First-principles data

According to PBE, NbMn2Al (Fm-3m, cubic) (spin-restricted) has an a of 5.972 angstrom, a crystallographic density Dx of 7.164 g/cm³ and an avg. NN distance rNN of 2.586 angstrom.

Experimentally, RuO2 (P42/mnm) has a = 4.493, c = 3.103 Å (time-of-flight powder neutron diffraction) and a density of 6.97 g/cm³ (tetragonal, relative density). According to PBEsol, rutile-type RuO2 has an a of 4.466 angstrom, a cell length c of 3.092 angstrom, a crystallographic density Dx of 7.166 g/cm³, an avg. NN distance rNN of 1.933 angstrom, a distance from oxygen to the closest atom in its first coordination shell of 1.933 angstrom and a maximum first-shell bond length around oxygen of 1.972 angstrom.

Experiment gives ZnIn2Se4 (I-4) a = 5.711, c = 11.42 Å (defect chalcopyrite, 298 K) and a density of 5.44 g/cm³ (defect chalcopyrite). According to PBEsol, ZnIn2Se4 (I-4) has an a of 5.675 angstrom, a cell length c of 11.50 angstrom, a crystallographic density Dx of 5.477 g/cm³, an avg. NN distance rNN of 2.500 angstrom, a distance from selenium to the closest atom in its first coordination shell of 2.459 angstrom and a maximum first-shell bond length around selenium of 2.606 angstrom.

According to PBE, YTi4Cu3O12 (Im-3) (+0.8% uniaxial strain along [111]) has an a of 7.480 angstrom, a crystallographic density Dx of 5.262 g/cm³, an avg. NN distance rNN of 2.012 angstrom, a distance from copper to the closest atom in its first coordination shell of 2.012 angstrom, a maximum first-shell bond length around copper of 2.029 angstrom and an average lateral strain of -0.244 %.

At the r2SCAN level, ordered Ta0.25Nb0.75C (Pmmm, orthorhombic) (+1.5% uniaxial strain parallel to [001]) shows an a of 3.152 angstrom, a b lattice parameter of 4.465 angstrom, a cell length c of 6.428 angstrom, a crystallographic density Dx of 9.319 g/cm³, an avg. NN distance rNN of 2.233 angstrom and a distance from niobium to the closest atom in its first coordination shell of 2.233 angstrom.

According to PBE, Hf3CN2 (P-3m1) has an a of 3.240 angstrom, a cell length c of 7.907 angstrom, a crystallographic density Dx of 13.30 g/cm³ and an avg. NN distance rNN of 2.268 angstrom.

Experimentally, Ge2Bi2Te5 (trigonal, P-3m1) has a density of 7.244 g/cm³ (calculated from lattice parameters). At the PBEsol level, Ge2Bi2Te5 (Cm, monoclinic) shows an a of 13.55 angstrom, a b lattice parameter of 6.097 angstrom, a cell length c of 9.565 angstrom, a crystallographic density Dx of 7.077 g/cm³, an avg. NN distance rNN of 2.873 angstrom and a cell angle beta (conventional cell) of 134.5 degrees.

According to PBE, YRe2SiC (Cmcm, orthorhombic) has an a of 3.946 angstrom, a b lattice parameter of 10.90 angstrom, a cell length c of 7.280 angstrom, a crystallographic density Dx of 10.64 g/cm³, an avg. NN distance rNN of 2.206 angstrom and a distance from rhenium to the closest atom in its first coordination shell of 1.943 angstrom.

According to LDA, Mo4IrPt3 (Pmm2) (-1.5% biaxial strain in the (001) plane) has an a of 2.667 angstrom, a b lattice parameter of 4.340 angstrom, a cell length c of 9.798 angstrom, a crystallographic density Dx of 17.00 g/cm³, an avg. NN distance rNN of 2.667 angstrom and a distance from molybdenum to the closest atom in its first coordination shell of 2.667 angstrom.

According to PBE, La3Ni3Si7 (Amm2) has an a of 4.225 angstrom, a b lattice parameter of 4.134 angstrom and a cell length c of 26.21 angstrom.

At the PBEsol level, MoCrBi4 (C2, monoclinic) (+3% uniaxial strain parallel to [001]) shows an a of 12.38 angstrom, a b lattice parameter of 6.715 angstrom, a cell length c of 9.611 angstrom, a crystallographic density Dx of 10.64 g/cm³, an avg. NN distance rNN of 2.797 angstrom and a distance from molybdenum to the closest atom in its first coordination shell of 2.778 angstrom.

At the PBE level, WTiO4 (Cmmm, orthorhombic) (+1.2% uniaxial strain parallel to [001]) shows an a of 6.663 angstrom, a b lattice parameter of 6.899 angstrom, a cell length c of 2.909 angstrom, a crystallographic density Dx of 7.344 g/cm³, an avg. NN distance rNN of 1.992 angstrom and a distance from oxygen to the closest atom in its first coordination shell of 1.972 angstrom.

According to PBE+D3(BJ), V2Sn3S8Se2 (P3m1, trigonal) (biaxially strained by -3% in the (0001) plane) has an a of 3.451 angstrom, a cell length c of 29.11 angstrom, a crystallographic density Dx of 4.825 g/cm³, an avg. NN distance rNN of 2.492 angstrom, a distance from tin to the closest atom in its first coordination shell of 2.523 angstrom and a maximum first-shell bond length around tin of 2.649 angstrom.

According to PBEsol, Fe13Sn3 (Pm-3m) (at 2.5 GPa) has an a of 5.825 angstrom, a crystallographic density Dx of 9.091 g/cm³, an avg. NN distance rNN of 2.455 angstrom, a distance from tin to the closest atom in its first coordination shell of 2.571 angstrom, a maximum first-shell bond length around tin of 2.571 angstrom and a volume change of -1.452 %.

At the r2SCAN level, WMo2N3 (P-6m2) shows an a of 2.849 angstrom, a cell length c of 17.15 angstrom, a crystallographic density Dx of 11.51 g/cm³, an avg. NN distance rNN of 2.169 angstrom, a distance from molybdenum to the closest atom in its first coordination shell of 2.165 angstrom and a maximum first-shell bond length around molybdenum of 2.201 angstrom.

According to r2SCAN, AgInSn2 (P-6m2) has an a of 4.511 angstrom, a cell length c of 11.82 angstrom, a crystallographic density Dx of 7.335 g/cm³, an avg. NN distance rNN of 2.887 angstrom and a distance from indium to the closest atom in its first coordination shell of 2.909 angstrom.

At the PBEsol level, ScCu2InO4 (P2/m, monoclinic) (-4.5% uniaxial strain parallel to [100]) shows an a of 5.409 angstrom, a b lattice parameter of 3.299 angstrom, a cell length c of 6.035 angstrom, a crystallographic density Dx of 5.646 g/cm³, an avg. NN distance rNN of 1.899 angstrom and a distance from oxygen to the closest atom in its first coordination shell of 1.818 angstrom.

According to LDA, HgBi3 (Pm-3m, cubic) has an a of 4.824 angstrom, a crystallographic density Dx of 12.24 g/cm³ and an avg. NN distance rNN of 3.411 angstrom.

At the LDA level, Mn4Ni3Pd (Im-3m, cubic) (biaxially strained by +2% in the (111) plane) shows an a of 5.776 angstrom, a crystallographic density Dx of 8.663 g/cm³, an avg. NN distance rNN of 2.452 angstrom, a distance from nickel to the closest atom in its first coordination shell of 2.452 angstrom, a maximum first-shell bond length around nickel of 2.517 angstrom and a strain perpendicular to the (111) plane of -0.953 %.

At the PBE level, TiWO5 (Pmn21) shows an a of 3.802 angstrom, a b lattice parameter of 3.939 angstrom, a cell length c of 12.66 angstrom, a crystallographic density Dx of 5.462 g/cm³, an avg. NN distance rNN of 1.807 angstrom and a distance from oxygen to the closest atom in its first coordination shell of 1.687 angstrom.

According to PBEsol, FeSn2 (Fmmm) (+2% uniaxial strain along [001]) has an a of 5.230 angstrom, a b lattice parameter of 9.069 angstrom, a cell length c of 9.296 angstrom, a crystallographic density Dx of 8.836 g/cm³, an avg. NN distance rNN of 2.713 angstrom and a distance from iron to the closest atom in its first coordination shell of 2.615 angstrom.

When unstrained PbTiO3 (P4mm) is measured, the density is 7.9 g/cm³ (single crystal). When unstrained PbTiO3 (I4/m) is measured, a = 12.385, c = 3.82 Å (293 K, diffraction). According to PBEsol, PX-phase PbTiO3 (biaxially strained by +0.75% in the (001) plane) has an a of 12.47 angstrom, a cell length c of 3.763 angstrom, a crystallographic density Dx of 6.877 g/cm³, an avg. NN distance rNN of 1.916 angstrom, a distance from titanium to the closest atom in its first coordination shell of 1.774 angstrom and a maximum first-shell bond length around titanium of 1.946 angstrom.

According to PBE, Zr2CoAg (Amm2, orthorhombic) (biaxially strained by -0.5% in the (010) plane) has an a of 4.220 angstrom, a b lattice parameter of 3.349 angstrom, a cell length c of 10.50 angstrom, a crystallographic density Dx of 7.818 g/cm³, an avg. NN distance rNN of 2.646 angstrom and a distance from silver to the closest atom in its first coordination shell of 2.789 angstrom.

At the r2SCAN level, ZrTi5N6 (C2/m) (-2% biaxial strain in the (001) plane) shows an a of 5.170 angstrom, a b lattice parameter of 8.959 angstrom, a cell length c of 5.332 angstrom, a crystallographic density Dx of 5.893 g/cm³, an avg. NN distance rNN of 2.092 angstrom and a distance from nitrogen to the closest atom in its first coordination shell of 2.066 angstrom.

As measured, CaSO4 (Cmcm) has a = 6.992, b = 6.241, c = 7 Å (diffraction, on the paper's own axes). As measured, unstrained CaSO4 (anhydrite, Cmcm) has a density of 2.98 g/cm³. At the PBEsol level, anhydrite II (CaSO4) (biaxially strained by -2.4% in the (001) plane) shows an a of 6.826 angstrom, a b lattice parameter of 6.035 angstrom, a cell length c of 7.058 angstrom, a crystallographic density Dx of 3.110 g/cm³, an avg. NN distance rNN of 1.628 angstrom and a distance from calcium to the closest atom in its first coordination shell of 2.362 angstrom.

According to PBE, IrPd2Ni5Si8 (Pm, monoclinic) (+0.75% uniaxial strain parallel to [100]) has an a of 5.362 angstrom, a b lattice parameter of 3.379 angstrom, a cell length c of 11.74 angstrom, a crystallographic density Dx of 7.205 g/cm³, an avg. NN distance rNN of 2.337 angstrom and a distance from iridium to the closest atom in its first coordination shell of 2.398 angstrom.

Experiment gives CsAgCl2 (Cmcm) a = 4.374, b = 19.199, c = 5.685 Å (diffraction, on the paper's own axes). At the PBEsol level, orthorhombic CsAgCl2 shows an a of 4.371 angstrom, a b lattice parameter of 18.88 angstrom, a cell length c of 5.538 angstrom, a crystallographic density Dx of 4.530 g/cm³ and an avg. NN distance rNN of 2.747 angstrom.

According to PBEsol, In2S2Se (Cc, monoclinic) (biaxially strained by -1.5% in the (001) plane) has an a of 11.36 angstrom, a b lattice parameter of 6.591 angstrom, a cell length c of 7.082 angstrom, a crystallographic density Dx of 5.463 g/cm³, an avg. NN distance rNN of 2.552 angstrom and a distance from sulfur to the closest atom in its first coordination shell of 2.524 angstrom.

At the LDA level, NbNiSi (F-43m, cubic) shows an a of 5.568 angstrom, a crystallographic density Dx of 6.914 g/cm³, an avg. NN distance rNN of 2.411 angstrom, a distance from niobium to the closest atom in its first coordination shell of 2.411 angstrom and a maximum first-shell bond length around niobium of 2.411 angstrom.

According to PBEsol, Mg2ZnO3 (I4/mmm, tetragonal) (biaxially strained by +0.75% in the (001) plane) has an a of 3.019 angstrom, a cell length c of 12.60 angstrom, a crystallographic density Dx of 4.685 g/cm³, an avg. NN distance rNN of 2.095 angstrom, a distance from magnesium to the closest atom in its first coordination shell of 2.084 angstrom and a maximum first-shell bond length around magnesium of 2.135 angstrom.

Measurements on unstrained CuAlCl4 (P-42c) find a = 5.441, c = 10.113 Å (single crystal, single-crystal X-ray diffraction). At the PBEsol level, CuAlCl4 (P-42c) (+1% uniaxial strain along [001]) shows an a of 5.373 angstrom, a cell length c of 9.975 angstrom, a crystallographic density Dx of 2.680 g/cm³, an avg. NN distance rNN of 2.182 angstrom, a distance from chlorine to the closest atom in its first coordination shell of 2.159 angstrom and a maximum first-shell bond length around chlorine of 2.297 angstrom.

At the r2SCAN level, Ba3TaTi2O9 (P4/mmm, tetragonal) shows an a of 4.033 angstrom, a cell length c of 12.16 angstrom, a crystallographic density Dx of 6.986 g/cm³, an avg. NN distance rNN of 2.156 angstrom, a distance from barium to the closest atom in its first coordination shell of 2.765 angstrom and a maximum first-shell bond length around barium of 2.962 angstrom.